Simulation summary

## NiB (Pnma)
DFT (r2SCAN) results
cell volume per atom: 7.9 A^3/atom
experimental value: NiB (Cmcm): volume = 8.02 Å³/atom (diffraction)

## DyNiSb (F-43m)
DFT (r2SCAN) results
energy separation between the two highest valence bands: 0.00 eV

## Hf5Ga2Bi (I4/mcm)
DFT (r2SCAN) results
ε2^inter(0.5 eV): 70
ε2^inter(0.75 eV): 38
ε2^inter(1 eV): 27
ε2^inter(1.25 eV): 16
ε2^inter(1.5 eV): 14
ε2^inter(2 eV): 16

## Sc₈AuGa₂ (C2/m, No. 12)
DFT (r2SCAN) results
magnetic moment: 0.00 μ_B/atom

## Fe₃Cr₂Ti(PO₄)₆ (P1, No. 1)
hybrid DFT (HSE06) results
calculated smallest valence-to-conduction band separation at the same k-point: 1.61 eV

## CaAg₂(CO₃)₂ (R3̄, No. 148)
DFT (r2SCAN) results
first-order pressure coefficient of the electronic gap: 27.2 meV/GPa
calculated band-gap deformation potential dE_g/d ln V: -1.92 eV
calculated aV (lowest direct gap): -1.26 eV
hydrostatic bulk modulus: 70.6 GPa

## Pd2PtCu (Cmmm)
DFT (r2SCAN) results
number of 4d electrons per palladium atom in filled states: 9.3
centre of gravity of the occupied Pd 4d states with respect to the Fermi energy: -2.76 eV
number of 5d electrons per platinum atom in filled states: 9.0
centre of gravity of the occupied Pt 5d states with respect to the Fermi energy: -3.26 eV
number of 3d electrons per copper atom in filled states: 9.8
centre of gravity of the occupied Cu 3d states with respect to the Fermi energy: -1.88 eV

## KCoO₂ (I4̄2d, No. 122)
r2SCAN+U results
formation energy relative to the convex hull: 18 meV atom⁻¹
D_calc: 3.66 g cm⁻³
experimental value: KCoO2 (tetragonal, P4/nmm): density = 3.65 g/cm³ (powder, directly measured, not X-ray density)

## PdAg₃Au₄ (I4/mmm, No. 139)
DFT (r2SCAN) results
heat of formation: -0.10 eV atom⁻¹

## Ba2HfS4 (Pnma)
r2SCAN+rVV10 results
number of 5p electrons per barium atom in filled states: 6.0
centre of gravity of the occupied Ba 5p states with respect to the top of the valence band: -12.10 eV
number of 5d electrons per hafnium atom in filled states: 2.9
number of 3p electrons per sulfur atom in filled states: 5.0
centre of gravity of the occupied S 3p states with respect to the top of the valence band: -1.52 eV

## LiTlHfCl₆ (P3̄1c, No. 163)
r2SCAN+rVV10 results
density of states effective mass for electrons: 3.0 mₑ
effective density of states for electrons at T = 300 K: 1.3e+20 cm⁻³
CB1–CB2 separation: 0.07 eV
effective mass of holes: 0.80 mₑ
density of states effective mass of holes: 0.79 mₑ
effective valence band density of states (300 K): 1.7e+19 cm⁻³

## Co₅Al₄Si (P4/mmm, No. 123)
DFT (r2SCAN) results
EFG Vzz (Si): -0.99 ×10²¹ V/m²
EFG asymmetry (Si): 0.00

## AuPaBr₆ (P1̄, No. 2)
r2SCAN+rVV10 results
hole effective mass at 4° from the a axis: 0.84 mₑ
hole mass 14° off the ab-plane normal: 8.4 mₑ
mh* at 27° from [111̄]: 24 mₑ

## Ru₅Rh (Cm, No. 8)
DFT (r2SCAN) results
shortest Ru–Ru bond length: 2.62 angstrom
Ru–Rh nearest-neighbor distance: 2.64 angstrom

## MgIn₂Ga₃ (C2/c, No. 15)
DFT (r2SCAN) results
ωp: 7.59 eV
RMS Fermi velocity: 11.3 ×10⁵ m/s
product of resistivity and mean free path: 10.2 ×10⁻¹⁶ Ω m²
lowest plasma frequency ωp: 6.89 eV
ħω_p (max): 8.34 eV
best-axis ρλ: 8.61 ×10⁻¹⁶ Ω m²

## La₅GeSe₄ (I4/m, No. 87)
r2SCAN+rVV10 results
centre of gravity of the occupied Ge 4p states with respect to the Fermi energy: -1.65 eV
number of 4p electrons per selenium atom in filled states: 4.5
centre of gravity of the occupied Se 4p states with respect to the Fermi energy: -4.30 eV